DFT results

Experiment gives ClRhTe (C2/m) a band gap of 0.7 eV (295 K, transmission EELS excitation onset).
Task: estimate the DFT-LDA result for monoclinic ClRhTe (C2/m).
Answer: theoretical E_g 0.6 eV

Q: What does rMS-RPBEl give for orthorhombic Ge2PbSi (Pmm2) (-0.75% biaxial strain in the (001) plane)?
A: The theoretical E_g is 0.0 eV.

Experiment gives In2Te3 (α, F-43m) a band gap of 1.1 eV (298 K).
Q: What does r2SCANh give for tetragonal In2Te3 (I41md)?
A: The theoretical E_g is 2.0 eV.

Task: estimate the WC result for Al3B4N6As (R3m).
Answer: theoretical E_g 0.0 eV

Task: estimate the Hartree-Fock result for rhombohedral C2CaO6Sn (R-3) (+3% biaxial strain in the (0001) plane).
Answer: theoretical E_g 11.5 eV

Q: What does sX-LDA give for Lu2NBi (P4/nmm)?
A: The theoretical E_g is 0.0 eV.

Task: estimate the SCAN+rVV10 result for tetragonal Ge3O8Zr (P-42m) (on the lattice of Hf3ZrO8).
Answer: theoretical E_g 0.4 eV

As measured, unstrained CrSi2 (hexagonal) has a band gap of 0.35 eV (indirect, optical measurements).
Task: estimate the r²SCAN result for orthorhombic CrSi2 (Fddd) (+1.12% shear strain between [010] and [100]) (remark: doubtful: the gap is so narrow that the bands may be crossed or inverted).
Answer: theoretical E_g 0.1 eV

Q: What does evGW0@PBEsol give for trigonal Al2BaO8Zr2 (P-3)?
A: The theoretical E_g is 6.3 eV.

Task: estimate the HSE result for trigonal F6Li2Mo (P312) (-1.5% biaxial strain in the (0001) plane, other dimensions held).
Answer: theoretical E_g 2.2 eV

Task: estimate the HSE result for MnCr2SiSe6 (R3) (-2% biaxial strain in the (0001) plane).
Answer: theoretical E_g 0.7 eV

Q: What does rVV10 give for β-acetonitrile (C2H3N) (Cmc21) (at 3 GPa)?
A: The theoretical E_g is 5.6 eV.

Q: What does r2SCAN+rVV10 give for rhombohedral As2Ga2S3Te3 (R3m) (+1% biaxial strain in the (0001) plane, other dimensions held)?
A: The theoretical E_g is 0.0 eV.

Q: What does GFN1-xTB (tight binding) give for NbPt3S3Se5 (P3m1) (+2.25% uniaxial strain along [0001], other dimensions held) (remark: doubtful: this method may have relaxed the cell to another structure than the given one)?
A: The theoretical E_g is 0.0 eV.

Q: What does HSE give for trigonal HfRh8Zn3 (P3m1)?
A: The theoretical E_g is 0.0 eV.

Task: estimate the HSE result for monoclinic IrMo8Nb4Rh3 (Cm) (-3% biaxial strain in the (001) plane).
Answer: theoretical E_g 0.0 eV